Simulation summary

Formula	Symmetry	Method	Result	observed
AlNbY	P4/nmm, tetragonal	DFT-r2SCAN	reflectance (450 nm) 48 %; reflectance (550 nm) 50 %; reflectance (633 nm) 51 %; reflectance (650 nm) 51 %	-
Ac₂HgO₈Os	C2/m, monoclinic	DFT-r2SCAN	energy above hull 0.0 meV/atom; cohesive energy 5.27 eV/atom; density 8.40 g/cm³; formation energy with spin-orbit coupling -2.074 eV/atom	-
AlCu₃Mg₂	P6₃/mmc, hexagonal	DFT-r2SCAN	reflectance (450 nm) 70 %; reflectance (550 nm) 71 %; reflectance (633 nm) 64 %; reflectance (650 nm) 64 %	-
LiPbUCl6	P-31c	r2SCAN+U	mean electron effective mass 1.60 electron masses	-
BaCo3(CO3)4	R3	r2SCAN+U	mean Bader charge (Ba) 1.66 e; mean Bader charge (Co) 1.51 e; mean Bader charge (C) 2.36 e; mean Bader charge (O) -1.30 e	-
Ce(HCO₂)₃	R3m, rhombohedral	DFT-HSE06	sizes of the largest moments within atomic spheres (Ce) 0.95 μB	-
Ag₃ClCrO₄	P4/nmm, tetragonal	DFT-r2SCAN	bulk over shear modulus 7.44; longitudinal sound speed 3.77 km/s; transverse sound speed 1.27 km/s; mean sound speed 1.45 km/s; Debye temperature 172 K; minimum lattice thermal conductivity 0.56 W/(m K)	-
CuMnO₁₂V₄	C2, monoclinic	r2SCAN+U	elastic constant (C44) 24.1 GPa; elastic constant (C55) 29.4 GPa; elastic constant (C66) 38.0 GPa; elastic constant (C15) -7.2 GPa; elastic constant (C25) -7.5 GPa; elastic constant (C35) -6.0 GPa	-
LaRh₂Sb	R3̄m, rhombohedral	DFT-r2SCAN	nearest neighbours (Rh–Sb) 2.66 Å; nearest neighbours (La–Rh) 3.01 Å	-
Ag6ZnSn	Amm2	DFT-r2SCAN	states at Fermi level with spin-orbit coupling 0.28 per eV per atom	-
PbC₁₂N₄H₁₀Br₂	P1̄, triclinic	r2SCAN+rVV10	bulk over shear modulus 2.20; longitudinal sound speed 2.74 km/s; transverse sound speed 1.46 km/s; mean sound speed 1.63 km/s; Debye temperature 205 K; minimum lattice thermal conductivity 0.56 W/(m K)	-
MoPt₄Rh	C2/m, monoclinic	DFT-r2SCAN	absorption of a small sphere in water (400 to 700 nm) 7.9 μm²/μm³; absorption of a small sphere in water (700 to 1350 nm) 2.4 μm²/μm³	-
Y7Zn	P4/mmm	DFT-r2SCAN	resistivity times mean free path along worst axis 75.6 ×10⁻¹⁶ Ω m²	-
Ga₃Y	R3̄m, rhombohedral	DFT-r2SCAN	plasma frequency 4.12 eV; rms Fermi velocity 6.48 ×10⁵ m/s; resistivity times mean free path 20.2 ×10⁻¹⁶ Ω m²; lowest plasma frequency 3.55 eV; highest plasma frequency 5.08 eV; resistivity times mean free path along best axis 14.2 ×10⁻¹⁶ Ω m²	-
Br₆InKMg	P3̄1c, trigonal	r2SCAN+rVV10	mean Bader charge (K) 0.86 e; mean Bader charge (Mg) 1.72 e; mean Bader charge (In) 1.55 e; mean Bader charge (Br) -0.69 e	-
Pd₁₂ScY₃	P4/mmm, tetragonal	DFT-r2SCAN	bulk modulus 142 GPa	-
HfS₃Zr	C2/m, monoclinic	DFT-r2SCAN	bulk modulus 87 GPa	-
B₂CNi₂Tb	I4/mmm, tetragonal	DFT-r2SCAN	colour CIELAB (L*) 76; colour CIELAB (a*) 3; colour CIELAB (b*) -2; colour CIELAB (C*) 3	-
TiVCu	P4/nmm	DFT-r2SCAN	interband ε2 (0.5 eV) 60; interband ε2 (0.75 eV) 35; interband ε2 (1 eV) 27; interband ε2 (1.25 eV) 28; interband ε2 (1.5 eV) 25; interband ε2 (2 eV) 28	-
C₈H₁₆CuIN₄S₂	C2/c, monoclinic	r2SCAN+rVV10 shifted to the HSE06 gap	onset of direct absorption at 1 per μm 4.60 eV; calculated onset above band gap 0.23 eV; onset of direct absorption at 10 per μm 4.73 eV; direct absorption at 589 nm 0.00 per μm; efficiency of an ideal solar cell 0.5 μm thick by direct absorption 0.0 %	-
BNbSnTi	P6̄m2, hexagonal	DFT-r2SCAN	interband ε2 (3 eV) 19; interband ε2 (5 eV) 14	-
Ge₂LaZn₂	P4/nmm, tetragonal	DFT-r2SCAN	interband ε2 (3 eV) 19; interband ε2 (5 eV) 6.8	-
MgHfNb2N4	P2/m	DFT-r2SCAN	plasma frequency 5.40 eV; rms Fermi velocity 5.89 ×10⁵ m/s; resistivity times mean free path 11.1 ×10⁻¹⁶ Ω m²; lowest plasma frequency 3.57 eV; highest plasma frequency 6.52 eV; resistivity times mean free path along best axis 8.18 ×10⁻¹⁶ Ω m²	-
O₃Rb₄Sn	Cc, monoclinic	r2SCAN+rVV10	field gradient Vzz (Sn) -14.5 ×10²¹ V/m²; field gradient's asymmetry (Sn) 0.25	-
ErOCl	R-3m	r2SCAN+rVV10	formation energy -3.57 eV per atom	formation enthalpy = -1003 kJ/mol (powder, 298 K, oxide melt drop solution calorimetry)
BrNU	P4/nmm, tetragonal	r2SCAN+rVV10	mean Bader charge (U) 2.25 e; mean Bader charge (N) -1.55 e; mean Bader charge (Br) -0.70 e	-
LiNbO₃	Pnma, orthorhombic	r2SCAN + SOC	valence spin splitting 0.00 meV; valence spin splitting coefficient α 0.00 eV Å; conduction spin splitting 0.00 meV; conduction spin splitting coefficient α 0.00 eV Å	-
Tutton salt Tl₂Mg(SeO₄)₂·6H₂O	-	DFT-r2SCAN	nearest neighbours (H–O) 0.98 Å; nearest neighbours (Se–O) 1.64 Å; nearest neighbours (Mg–O) 2.03 Å; nearest neighbours (Tl–O) 2.78 Å	-
Mg3PtAl3Ge2	P-62m	DFT-r2SCAN	elastic constant (C11) 156 GPa; elastic constant (C12) 51.5 GPa; elastic constant (C13) 58.9 GPa; elastic constant (C33) 151 GPa; elastic constant (C44) 48.5 GPa	-
C₆H₆N₄S₂	P2₁/c, monoclinic	r2SCAN+rVV10	field gradient Vzz (S) 17.2 ×10²¹ V/m²; field gradient's asymmetry (S) 0.78; quadrupole coupling size (S) 28.8 MHz; highest NQR line (S) 15.8 MHz	-
Ca₂O₄Pt	Pbam, orthorhombic	DFT-r2SCAN	electron density of states mass 3.4 m_e; effective density of conduction states at 300 K 1.5e+20 per cm³; distance to the next conduction band 0.00 eV; hole mass 2.1 m_e; hole density of states mass 2.7 m_e; effective density of valence states at 300 K 1.1e+20 per cm³	-
BiLa₄Se₃	I4/mmm, tetragonal	r2SCAN+rVV10	mean Bader basin volume (La) 24.1 Å³; mean Bader basin volume (Bi) 42.6 Å³; mean Bader basin volume (Se) 34.4 Å³	-